First-principles data

When 3R-tungsten disulfide is calculated with PBE0@PBE, the calculated direct band gap is 3.089 eV. Measurements on it find a smallest direct gap of 2.06 eV (3R, 77 K, A exciton transition energy, exciton binding not added). We ran HSE06 on 9R-zinc sulfide (11$\bar{2}$0) (thickness t = 7.7 Å) and found that its calculated direct band gap is 3.764 eV. Experiment gives bulk ZnS (zinc blende, F-43m) a band gap of 3.68 eV (direct, bulk). We ran HSE06+D3(BJ) on B1 barium selenide and found that its calculated direct band gap is 2.973 eV. Experiment gives it a smallest direct gap of 3.66 eV (NaCl structure, 2 K, at X). We ran PBE on scandium aluminate (ScAlO$_3$) (space group R3c, #161) and found that its calculated direct band gap is 4.813 eV. We ran PBEsol on LiBeAs (100) (space group P4/nmm, #129) (thickness t = 5.6 Å) and found that its calculated direct band gap is 0.715 eV. We ran HSE06@PBE on MgBe$_3$O$_4$ (010) (space group Cm, #8) (thickness t = 5.7 Å) and found that its calculated direct band gap is 5.748 eV. When monoclinic gallium oxide (001) (thickness t = 22.3 Å) is calculated with HSE06, the calculated direct band gap is 3.043 eV. Experimentally, bulk Ga2O3 (β, C2/m) has a smallest direct gap of 4.9 eV (ARPES). When monoclinic gallium(III) selenide is calculated with HSE06@PBE, the calculated direct band gap is 1.813 eV. In experiments on it, the band gap is 1.98 eV (β, 300 K, electrical). We ran HSE03 on a 2D sheet of PbTiCl$_6$ (space group R3, #146) (N = 2 layers) (remark: doubtful: the cells may differ in a second way, such as a distortion that only some of them made, so their differences needn't come from the stated change) and found that its calculated direct band gap is 2.849 eV. When the (110) surface of zinc-blende HgSe (space group F-43m) (6.6 Å film) is calculated with HSE06+D3(BJ), the calculated direct band gap is 1.390 eV. As measured, bulk HgSe (F-43m) has a band gap of 0.0 eV (zero-gap material). We ran HSE06 on a sheet of ZrNCl (space group R-3m) (2 layers) and found that its calculated direct band gap is 3.210 eV. Measurements on bulk ZrNCl (R-3m) find a smallest direct gap of 3.4 eV (at an unstated temperature, by optical absorption). We ran MS2 on a 2D sheet of SnZnSSe (space group R3m, #160) (N = 3 layers) and found that its calculated direct band gap is 1.335 eV. When wurtzite aluminum antimonide (11$\bar{2}$0) (thickness t = 4.4 Å) is calculated with HSE06@PBE, the calculated direct band gap is 2.163 eV. As measured, bulk AlSb (F-43m) has a smallest direct gap of 2.22 eV. We ran HSE06@PBE on a (101)-oriented film of zirconia (ZrO$_2$) (slab thickness of about 15 Å) and found that its calculated direct band gap is 5.822 eV. We ran HSE06@PBE on MgCdSe$_2$ (100) (space group Pmn2$_1$, #31) (thickness t = 8.5 Å) and found that its calculated direct band gap is 2.872 eV. When the (010) surface of PdSeS (space group P21/c) (5.7 Å film) is calculated with HSE06, the calculated direct band gap is 1.544 eV. When bulk PdSeS (alloy, Pbca) is measured, the band gap is 0.65 eV. When a (10-11) film of NaNbO3 (about 9 Å thick) is calculated with r2SCAN+D3(BJ)-ATM, the calculated direct band gap is 4.448 eV. When the (001) surface plane of tin disulfide (SnS$_2$) (space group Fd$\bar{3}$m, #227) (thickness t = 5.3 Å) is calculated with HSE06@PBE, the calculated direct band gap is 2.107 eV. In the lab, bulk SnS2 (CdI2 type, P-3m1) shows a smallest direct gap of 2.88 eV (single crystal, forbidden direct transitions, optical absorption). We ran PBEsol on MgZnSe$_2$ (11$\bar{2}$0) (space group R3m, #160) (thickness t = 8.2 Å) and found that its calculated direct band gap is 2.263 eV. We ran PBE on ZrOSe (100) (space group P4/nmm, #129) (thickness t = 5.5 Å) and found that its calculated direct band gap is 0.863 eV. When Pb$_3$SeTe$_2$ (10$\bar{1}$0) (space group P$\bar{3}$m1, #164) (thickness t = 7.8 Å) is calculated with LDA, the calculated direct band gap is 0.580 eV. We ran PBE0@PBE on the (110) surface of CaSO4 (space group F-43m) (9.0 Å film) and found that its calculated direct band gap is 6.558 eV. When HfSnO$_4$ (001) (space group P2$_1$/c, #14) (thickness t = 5.3 Å) is calculated with PBE0@PBE, the calculated direct band gap is 4.999 eV. We ran PBEsol0 on the (001) surface of HfTiO4 (space group P2/c) (10.2 Å film) and found that its calculated direct band gap is 5.175 eV.